Calculated properties

AlB2-type plutonium diboride, uniaxial strain ε = +3% along [0001]; HSE06 (remark: not the ground state); net magnetic moment μ 1.6 Bohr magnetons per atom
In4PAsSb2 (space group I-42m); revPBE0; computed band gap E$_{g}$ 0.9 eV
lanthanum tin tantalum oxide LaSn$_{2}$TaO$_{6}$ (space group Fm$\bar{3}$m, cubic); HSE06; computed smallest valence-to-conduction band gap at the same k-point 2.285 eV; median ħω of optical transitions 5.610 eV
hexagonal tungsten trioxide (space group P6/mmm, hexagonal), -1% biaxial strain parallel to (11$\bar{2}$0); DD-RSH-CAM; computed band gap E$_{g}$ 2.0 eV [measured: WO3 (P6/mmm): band gap = 2.81 eV (nanostructure, UV-vis diffuse reflectance)]